Calculated properties

compound; space group; case; method; remark; result; observed
4H-SiC; P63mc; V_C–Si_C, 4H polytype, charge -1, spin 1/2, on the quasi-cubic site of C and the quasi-cubic site of C, about C1 symmetry, nucleus: Si with 4 Si at 2.17 to 2.22 Å, part of the defect, 3.35 Å from the atom with the most spin; DD-PBE0 on HSE06 geometries; -; site spin magnetisation (Voronoi-cell integration) 0.005 electrons; -
gas-phase dissociation ZrF4(thf) → ZrF4 + THF; -; thf: tetrahydrofuran; PBE0-D3(BJ)//ωB97X-D3(BJ); not checked against measurements; bond dissociation energy D_0 0.91 eV; -
isolated neutral Ir–Au atom pair; -; lowest-energy electronic solution found, head-on encounter, energy as ECM; scalar-relativistic ωB97M-V; not checked against measurements; "distance of closest approach r0 at E = 300 eV 1.021 Å; distance of closest approach r0 at E = 1000 eV 0.783 Å; distance of closest approach r0 at E = 3000 eV 0.592 Å"; -
interstitial H in a non-crystalline In-Ga-Zn mixed oxide (In:Ga:Zn = 3:2:1 by moles of metal); -; simulation cell of 174 atoms, sample ID 1; DD-PBE0; "a learned potential made the glass; the activation energy is too high, to judge by measurements"; long-range migration enthalpy Em from the ground-state site, q = +1 1.23 eV; -
RP-type layered perovskite Sr2ZrO4; -; (001)-oriented film, -2% in-plane biaxial strain, Pbca phase, ideal RP cell axes, a ≤ b; PBEsol; "the same calculation in r2SCAN+rVV10 missed its lab check; r2SCAN+rVV10 missed a lab check of how strain shifts anatase's soft mode"; "soft-mode wavenumber along a 84 cm-1; frequency of the b-polarised soft phonon 84 cm-1; frequency of the soft mode polarized along c 181 cm-1; soft-mode share of the a-axis lattice permittivity 0.13; soft-mode dielectric strength normalised to the sum over all polar phonons (E ∥ b) 0.13; soft-mode fraction of the ionic dielectric constant along c 0.24"; -
third transition state in the aqueous cleavage of the Si-O bond of Si(OH)2F-OSiH3 (a cluster model of SiO2) by H3PO4 with H3O⁺; -; "3 further explicit waters, etchant at 1 mol/L, its parts already together, associative path; at this point: Si-O breaks"; B3LYP-D4/C-PCM; -; "Si–O_LG distance (LG: leaving group) 2.265 Å; magnitude of the imaginary vibrational frequency 122 cm-1"; -
a-InGaZnO4 at a low density of 5.24 g/cm³; -; "In atom (bonded to 5 O; 3.94 Å from the defect) at interstitial H (charge -1; as H on metal; nearest metals In at 1.8 Å, In at 2.8 Å, Ga at 3.0 Å, Zn at 3.2 Å and In at 3.3 Å)"; HSE06 on r²SCAN geometries; "such values missed their lab check, which had only other elements; a learned potential made the glass; usually not the lowest form at this charge; includes a lasting rearrangement of the glass"; ¹¹⁵In quadrupolar coupling constant C_Q -273 MHz; -
interstitial hydrogen in amorphous indium zinc oxide (In:Zn = 1:1); -; charge -1, hydroxyl O bonded to In at 2.12 and 2.18 Å, next O at 1.62 Å from H; r2SCAN; "a learned potential made the glass; this method's wavenumbers just missed their lab check"; "harmonic O-H stretching frequency 2888 cm-1; O–H distance 1.007 Å; Bader charge of H 0.62 e"; -
Cl-covered Si(110); -; "reaction AsH3(g) + Cl* → AsH2* + HCl(g) (exchange with a surface group; the two bonds swap partners) at a surface Si atom, 1.25 nm² cell"; transition-state theory on RPBE//r²SCAN+rVV10; "not checked against measurements; includes the strain of a crowded layer"; "lg(r/s⁻¹) per vacant site for reaction from the gas phase at 400 °C and 1 Torr -29.9; lg(r/s⁻¹) per vacant site for reaction from the gas phase at 600 °C and 1 Torr -22.6; lg(r/s⁻¹) per vacant site for reaction from the gas phase at 800 °C and 1 Torr -18.0; lg(r/s⁻¹) per vacant site for reaction from the gas phase at 1000 °C and 1 Torr -14.8"; -
substrate-free 1L 2H-MoS2 containing an intralayer Fe interstitial; -; -; HSE06; "the same atoms are lower as another defect; a hybrid suits the metal reservoir poorly; not checked against measurements"; E^f[D^0] with bcc Fe as the Fe reservoir 5.70 eV; -
aqueous Sn(OH)3-OSn(OH)3 + OH⁻ reaction (Sn–O cleavage, SnO2 cluster model); -; hydrolysis in 1 M etchant with 4 extra explicit solvent waters; ωB97M-V/C-PCM//B3LYP-D4; "this method missed its lab check; includes the metal's uptake of water; the metal may hold too few waters; forms with a further bridge, which can be much lower, were left out"; "ΔG(separated reactants → reactant complex) at 25 °C -152.9 kJ/mol; ΔG‡ (Sn–O cleavage, 25 °C, vs. separated reactants) -105.8 kJ/mol; Gibbs free energy of the product complex relative to the separated reactants at 25 °C -110.8 kJ/mol"; -
clean (111) facet of Cu; -; "reaction C6H6N* + NH3 → aniline + NH2* at a full inhibitor layer of aniline (bound by aniline → C6H6N* + ½ H2; 5.4 per nm²), 1.48 nm² surface unit cell, gas-phase pressure of 10 Pa"; transition-state theory on rev-vdW-DF2//r²SCAN+rVV10; "r2SCAN+rVV10 missed its lab check on layers' densities and losses; the reference surface relaxed to a lower form"; "kB T² d ln k/dT for the reaction from the adsorbed state at 250 °C 0.63 eV; base-10 logarithm of the unimolecular rate constant from the adsorbed state in s⁻¹ at 250 °C 8.2; log10 of the rate constant of the reverse reaction in s⁻¹ at 250 °C 4.3; log10 of the reactive sticking probability at 250 °C -9.6"; -
monoclinic P21/c HfO2 with 6.25% Si substitution on the cation sublattice and 3.12% uncompensated vacancies on the O sublattice; -; stress-free, Hf30Si2O62 SQS supercell, one configuration; PBEsol; not checked against measurements; "minimum pseudocubic lattice parameter 5.093 Å; second-longest pseudocubic lattice parameter 5.120 Å; longest pseudocubic axis 5.295 Å"; -
reaction AlH(Cp)* → AlH* + (Cp)* on Al/Ni-terminated NiAl(110); -; -; harmonic transition-state theory on RPBE//rev-vdW-DF2; the barrier may be too low, as DFT didn't follow the whole path; "decadic logarithm of the forward rate coefficient in s⁻¹ at 200 °C -6.0; decadic logarithm of the forward rate coefficient in s⁻¹ at 300 °C -2.8; decadic logarithm of the forward rate coefficient in s⁻¹ at 400 °C -0.5; common logarithm of the rate constant of the back reaction in s⁻¹ per site, at 300 °C and unit coverages 4.7"; -
wurtzite ZnO; P63mc; Ru_i; r2SCAN; this charge state isn't settled; "QTAIM charge of the Ru atom with the defect in the +4 charge state 1.70 e; QTAIM charge of the Ru atom with the defect in the +3 charge state 1.33 e; QTAIM charge of the Ru atom with the defect in the +2 charge state 0.95 e; QTAIM charge of the Ru atom with the defect in the +1 charge state 0.67 e; QTAIM charge of the Ru atom with the defect in the 0 charge state 0.32 e"; -
GaF3(01-12) (6-fold coordinated site); -; reaction Ga* + 3 F* + 3 Al(CH3)3(g) → Ga vacancy + Ga(CH3)3(g) + 3 AlF(CH3)2(g) at a top Ga atom (originally bonded to 6 F), 2.01 nm² surface cell; RPBE//r²SCAN+rVV10; r2SCAN+rVV10 missed its lab check on which materials etch; ΔE_overall per atom removed -1.25 eV; -
wurtzite AlN; -; N_Al, charge -1, spin 1/2, about Cs symmetry, nucleus: Al with 4 N at 1.87 to 2.06 Å, 3.12 Å from the atom with the most spin, mean of 2 alike; r²SCAN on HSE06 geometries; -; "²⁷Al quadrupolar coupling constant 7.68 MHz; site spin magnetisation (Voronoi-cell integration) 0.014 electrons"; -
tungsten at the Σ3 (111)[1-10] symmetric tilt grain boundary in fcc rhodium; -; one segregated atom for every 0.75 nm² of boundary; r2SCAN; this method missed its lab check; minimum segregation energy over all sites, relative to a substitutional site in bulk Rh (negative if bound) -0.06 eV; -
Ge(110) surface with each topmost Ge atom bonded to one H atom; -; etch step (*Ge)(*GeH)2GeH + HBr(g) → (*Ge)(*GeH)2GeBr + H2(g) (HBr replacing H), 1.36 nm² surface cell; HSE06-D3(BJ)//r²SCAN+rVV10; its k-points omit Γ, so the gap may be too wide; "calculated initial thin-slab band gap including surface states 2.47 eV; E_HOMO (slab, before reaction, vs. vacuum) -5.15 eV; slab LUMO energy vs. vacuum before the reaction step -2.68 eV; calculated E_gap (thin slab, incl. surface states, TS) 2.03 eV; calculated gap between the highest occupied and lowest unoccupied levels of the thin slab, surface states included, after the step and loss of any gaseous product 2.46 eV; E_HOMO − E_vac of the slab (after the step, any gaseous product desorbed) -5.39 eV"; -
paired Sc_Al and O_N substituents at the 180° DW on (11-20) in wz-AlN; -; IDB in the armchair configuration, complex in the +1 charge state occupying (0.333, 0.667, 0) and (0.333, 0.667, -0.5) of the nonpolar parent structure, one every 107 Å² of wall; r²SCAN+rVV10; -; "shortest oxygen bond in the energetically preferred domain 1.93 Å; QTAIM (Bader) net charge of O in its favored domain -1.72 e"; -
the reaction CH2CH* → CH2* + CH* on Al/Co-terminated CoAl(110); -; -; harmonic transition-state theory on optB88-vdW//rev-vdW-DF2; the same calculation in rev-vdW-DF2 missed its lab check on barriers; "decadic logarithm of the forward rate coefficient in s⁻¹ at 200 °C 0.7; decadic logarithm of the forward rate coefficient in s⁻¹ at 300 °C 2.9; decadic logarithm of the forward rate coefficient in s⁻¹ at 400 °C 4.5; common logarithm of the rate constant of the back reaction in s⁻¹ per site, at 300 °C and unit coverages 3.4"; -
amorphous In-Ga-Zn-O (In:Ga:Zn = 5:1:3); -; "O atom (bonded to 2 In and 2 Zn; 3.37 Å from the defect) at an O vacancy (charge 0; the missing O was bonded to 2 In and 1 Zn; nearest metals In at 1.4 Å, In at 2.1 Å, Zn at 2.2 Å, In at 3.2 Å and Zn at 3.3 Å)"; LAK on r²SCAN geometries; "such values missed their lab check; a learned potential made the glass"; ¹⁷O quadrupolar coupling constant C_Q 1.97 MHz; -
CuCl + SiH2I2 → CuI + SiH2ClI (gas-phase ligand exchange); -; -; transition-state theory with Eckart tunneling on ωB97M-V//ωB97X-D3(BJ); "not checked against measurements; overstated, as the saddle lies below the reactants"; "log10 k at 100 °C (high-pressure limit, k in cm³ molecule⁻¹ s⁻¹) -10.1; log10 k at 200 °C (high-pressure limit, k in cm³ molecule⁻¹ s⁻¹) -10.7; log10 k at 300 °C (high-pressure limit, k in cm³ molecule⁻¹ s⁻¹) -11.2; log10 k at 400 °C (high-pressure limit, k in cm³ molecule⁻¹ s⁻¹) -11.5"; -
a shorted capacitor of tetragonal (P4mm) BaTiO3 (001) between Ag(001) electrodes; -; 17 cation planes thick, ending in TiO2, fcc Ag strained to fit the film, abrupt single-domain model; TASK on r²SCAN+rVV10 geometries; "not checked against measurements; sensitive to the k-mesh; sensitive to spin; carriers spilled into the film in r2SCAN+rVV10, so barriers and fields reflect a pinned band edge, not the interface"; through-thickness electric field in the film (positive along P, negative against it) -0.2 MV/cm; -
amorphous In-Ga-Zn-O (In:Ga:Zn = 2:1:1); -; "Ga atom (bonded to 4 O; 3.61 Å from the defect) at an O vacancy holding one H (charge -1; as H on metal; the missing O was bonded to 2 In and 2 Zn; nearest metals Zn at 1.5 Å, In at 2.1 Å, In at 2.2 Å, Zn at 2.4 Å and In at 3.4 Å)"; LAK on r²SCAN geometries; "such values missed their lab check; a learned potential made the glass; it may ionize in a larger cell; metals trap two of the electrons, and in HSE06 such forms are almost never as stable as charge +1"; ⁷¹Ga quadrupole coupling C_Q (eQV_zz/h) 16.7 MHz; -
gaseous AlH(OEt)⁺; -; singlet, cation of: ethoxohydridoaluminium; ωB97X-D3(BJ); -; "aluminum–hydrogen distance (centre to ligand) 1.541 Å; Al–O distance 1.591 Å; bond angle ∠(H–Al–O) 179 °"; -
wurtzite-type AlN with calcium substituted on 4.17% and hafnium on 4.17% of the cation sites; -; fully relaxed, one Al44Ca2Hf2N48 SQS, uniform switching through the layered hexagonal (P6_3/mmc) structure; r²SCAN+rVV10; -; "average anion displacement relative to the cations 1.160 Å; effective charge per anion over the polarization reversal path -2.98 e"; -
Sr3Al2Si2; Immm; a is the shortest and c the longest lattice vector; r2SCAN; -; "lattice parameter along the a axis 4.205 Å; lattice parameter b 4.850 Å; lattice constant c 19.187 Å"; a = 4.07, b = 4.825, c = 18.991 Å (diffraction, on the paper's own axes)
amorphous In-Ga oxide (In:Ga = 3:1); -; "In atom (bonded to 6 O; to 5 O without the defect; 2.76 Å from the defect) at interstitial H (charge +1; as a hydroxyl; nearest metals In at 2.7 Å, In at 2.8 Å, In at 2.8 Å, In at 3.0 Å and In at 3.0 Å)"; r2SCAN; "not checked against measurements; a learned potential made the glass; includes a lasting rearrangement of the glass; without the cell's charged background, about 0.2 eV higher per unit of positive charge; with the core hole its sign may differ"; "initial-state In 1s binding energy relative to the average for indium in the defect-free film 0.30 eV; initial-state In 1s core-level binding energy shift relative to the same atom in the defect-free structure 0.36 eV"; -
amorphous Al2O3 with 7.2 OH per nm²; -; "reaction O-H* + MoO2Cl2 → O-MoO2Cl* + HCl at a full inhibitor layer of benzotriazole (bound by benzotriazole + OH* → C6H4N3* + H2O; 3.6 per nm²), 1.11 nm² cell, gas at 10 Pa"; transition-state theory on rev-vdW-DF2//r²SCAN+rVV10; "not checked against measurements; one patch of a glass that a learned potential made; the slab has a lower form; with estimated vibrations"; "log10 of net reaction events per site per second at 250 °C, disregarding competing reactions -12.1; log10 of net reaction events per site per second at 400 °C, disregarding competing reactions -9.7; log10 of net reaction events per site per second at 550 °C, disregarding competing reactions -8.1"; -
Al(CH3)3 adsorbed on Al-terminated θ-CuAl2(001) precovered with 2.2 dmap per nm²; -; 1.83 nm² cell, dmap: 1-dimethylamino-2-propoxide; optB88-vdW//rev-vdW-DF2; "the same calculation in rev-vdW-DF2 missed its lab check on clean surfaces; the surface itself rearranges; the clean surface's cell may differ in width; it binds differently on the clean surface"; change in adsorption energy relative to the clean surface (positive = weaker binding) -0.25 eV; -
(101) surface of α-cristobalite SiO2 with 4.9 F/nm²; -; "etch step (*O)SiF3 + H(g) → *O• + SiHF3(g) (H• breaking the last Si-O back bond, from the Si side; once the site has reacted with 2 HF), 1.63 nm² surface cell"; RPBE//r²SCAN+rVV10; not checked against measurements; "adsorption energy E_ads prior to reaction, with negative values for exothermic adsorption 0.03 eV; energy of reaction between the separated reactants and the separated products 1.11 eV; reaction energy from the separated reactants to the adsorbed products, before desorption 1.21 eV; desorption energy of the gaseous reaction product -0.10 eV"; -